1. InAl₃As₂P₂ in Pmm2: vdW-DF3-opt2 E_mix (ref. InAl₃As₄ and InAl₃P₄, both Pmm2) 8.549 meV atom⁻¹
2. PtSiS in Pca2₁, (1 0 0)-oriented surface, 11.5 Å slab: DFT (PBEsol) (remark: doubtful: the k-points may have missed a band edge, or a crossing of bands) E_vac − E_CBM 4.8 eV
3. NbFe4Rh in F-43m, Hf substituting for Nb, 1 in 4: DFT (PBEsol) cell parameter a 6.649 Å, average nearest-neighbor distance at the 16-coordinate dopant site 2.805 Å, change in average atomic volume 1.151 %
4. Ir2In3 in P-3m1, (0001) surface, 5.5 Å film: DFT-LDA (remark: doubtful) vacuum work function 4.7 eV
5. ErH₃O₃ in P6₃/m: HISS (remark: not the ground state) calculated bandgap energy 6.6 eV
6. La₂ZnVO₆ in R-3, neutral vanadium on the lanthanum site, calculated in a cell of 30 atoms: DFT (PBEsol) DOS near EF (about ±0.4 eV) 0.378 states/eV per atom, spin polarization P close to the Fermi level 89.98 %, net spin magnetic moment per cell 5 μB, maximum local spin moment 1.608 μB
7. MgNiIn in Pnma: DFT (PBEsol) ΘD (elastic) 291.3 K
8. Sc₄GeSe₃ in I4/mmm, neutral point defect V_Ge, calculated in a cell of 32 atoms: r2SCAN meta-GGA DOS near EF (about ±0.4 eV) 0.513 states/eV per atom
9. FrCuAs in C2/m, (0 1 0)-oriented surface, 4.1 Å slab: HSE06 hybrid DFT (remark: doubtful: it includes the strain energy of another functional's geometry) surface energy γ 0.5 J m⁻²
10. Zr2Ta2MoC5 in Imm2, Se substituting for C (site 2 of 5), 1 in 15: DFT (PBEsol) (remark: doubtful: it relaxed to a cell whose proportions differ from the given one's by over 8%) ΔE_sub 1.0 eV
11. CdIrSn2 in Cmcm: WC DOS near EF (about ±0.4 eV) 0.346 states/eV per atom
12. PbZrO3 in Pbam, Hf substituting for Zr, 1 in 8: GW (G0W0@r2SCAN) calculated max. energy gap near EF 3.730 eV, calculated energy gap between occupied and unoccupied states 3.730 eV
13. Hg₃ZnTe₄ in I-42m, point defect Cd_Hg (site 1 of 2), 1 of 12 replaced: DFT (PBEsol) calculated energy gap between occupied and unoccupied states 0.000 eV
14. LiNbO3-type ZnSnO₃, point defect Ta_Zn, 1 of 8 replaced: BEEF-vdW calculated max. energy gap near EF 0.847 eV, calculated energy gap between occupied and unoccupied states 0.000 eV; vs experimental value: undoped ZnSnO3 (R3c): band gap = 3.4 eV
15. Zr₂TaS₆ in C2/m, 2D slab, 2 monolayers: rVV10 cleavage energy 0.4 J m⁻²
16. Ti₂In₅ in P4/mbm, (1 0 0)-oriented surface, 5.0 Å slab: PBEsol+DMFT calculated bandgap energy 0.0 eV; vs experimental value: bulk Ti2In5 (P4/mbm): band gap = 0 eV (metallic, no gap)
17. Ti2PtAl3 in Cmmm, (010) surface, 12.0 Å film: r2SCAN+SOC calculated bandgap energy 0.0 eV
18. Mg4La2PdAu in Amm2, Ni substituting for Au, 1 in 4: r2SCAN meta-GGA cell parameter a 8.290 Å, b lattice parameter 4.419 Å, unit cell dimension c 10.47 Å, average nearest-neighbor distance at the 9-coordinate dopant site 2.860 Å, change in average atomic volume -1.248 %
19. FeRh2S4 in I41/amd, neutral C interstitial, 28-atom cell, from the pure elements: BLYP (remark: doubtful: it includes the strain energy of another functional's geometry) defect formation energy 3.0 eV
20. K2MnReF12 in R-3m: DFT (PBEsol) ΔEf -2.4 eV atom⁻¹
21. Co3Al3Si in R-3m, As substituting for Si, 1 in 4: DFT-LDA (remark: doubtful: it includes the strain energy of another functional's geometry) ΔE_sub 0.9 eV
22. BaSrTiSe₄ in P2₁/m, point defect Nb_Ti, 1 of 4 replaced: mBEEF (remark: doubtful: it includes the strain energy of another functional's geometry) ΔE_sub 1.9 eV
23. LiYbPb in P-6m2: r2SCAN meta-GGA (remark: doubtful) ΔEf -0.6 eV atom⁻¹
24. PtPd in P-6m2, neutral point defect V_Pd, calculated in a cell of 36 atoms: HSE06 hybrid DFT DOS near EF (about ±0.4 eV) 1.136 states/eV per atom
25. CsRbAg₂HfSe₄ in P2, neutral point defect Hf_Ag (site 2 of 2), vs. pure elements, 36 atoms/cell: TM (remark: doubtful: it includes the strain energy of another functional's geometry) defect formation energy 0.8 eV
26. PtZn₃ in Pm-3m, neutral point defect Hᵢ, Pt-rich environment, 32 atoms per supercell: MACE-MPA-0 (machine-learned potential) defect formation energy 0.6 eV
27. Sn₅STe₄ in C2/m, neutral point defect V_Sn (site 3 of 3), vs. pure elements, 30 atoms/cell: DFT (PBEsol) defect formation energy 0.8 eV
28. CuTeSeCl in P2₁/c, 2D slab, 1 layer thick: rVV10 IP 5.4 eV
29. CuZn3Ga in Cmcm, (010) surface, 5.7 Å film: HSE06 hybrid DFT (remark: doubtful: it includes the strain energy of another functional's geometry) surface energy γ 0.9 J m⁻²
30. K₂Pb₂O₃ in I2₁3, neutral point defect Oᵢ, calculated in a cell of 28 atoms: r2SCAN meta-GGA max. displacement of host atoms 0.321 Å
31. CdAl₂SnO₆ in P-3m1, point defect Ag_Cd, 1 of 4 replaced: r2SCAN meta-GGA cell parameter a 3.153 Å, unit cell dimension c 13.61 Å, average nearest-neighbor distance at the 6-coordinate dopant site 2.245 Å, change in average atomic volume -0.578 %
32. InGaZnO₄ in R3m, point defect Se_Ga, 1 of 4 replaced: TM (remark: doubtful: it includes the strain energy of another functional's geometry) ΔE_sub 5.4 eV